Simulation summary

Within rev-vdW-DF2, brucite MgH₂O₂ (space group P3̄m1) is found to have a theoretical band gap Eg of 4.40 eV. CsKAg₄Cl₄IBr (space group Pm) was studied in PBEsol, where its calculated density equals 4.362 g/cm³, its mean NN distance equals 2.719 Å, its unit-cell parameter a equals 7.438 Å, its cell length b equals 5.682 Å, its c equals 9.107 Å and its lattice angle β of the conventional cell equals 109.6 degrees. Within RPBE, BAlAsSb(112̄0) surface (space group R3m) (film thickness 3.8 Å) (remark: doubtful: it includes the strain energy of another functional's geometry) is found to have a surface energy σ of 0.47 J m-2. PbSnSTe(112̄0) surface (space group R3m) (film thickness 4.3 Å) was studied in SevenNet-l3i5 (machine-learned potential), where its surface energy σ equals 0.11 J m-2. A neutral Au vacancy in delta-AuSn (space group P63/mmc) (32-atom cell) was studied in PBEsol (remark: doubtful), where its density of states within about 0.4 eV of the Fermi energy equals 0.334 states/eV per atom. A neutral Hf vacancy (next to 4 S and 2 Se) in a sheet of HfSSe (27-atom cell) was studied in PBEsol, where its out-of-plane distance between the outermost atoms equals 3.631 Å, its average outward displacement of the defect's nearest neighbors equals 0.328 Å and its maximum host-atom displacement equals 1.600 Å. stage-2 lithiated graphite (LiC₁₂) was studied in PBE+D3(BJ), where its unit-cell parameter a equals 4.289 Å, its c equals 6.995 Å, its calculated density equals 2.251 g/cm³, its mean NN distance equals 1.499 Å and its average interlayer distance d equals 6.995 Å. Experimentally, it has a = 4.29, c = 7.02 Å (in situ neutron powder diffraction). Ge₃C (space group P4̄m2) was studied in GFN1-xTB (tight binding), where its theoretical band gap Eg equals 0.00 eV.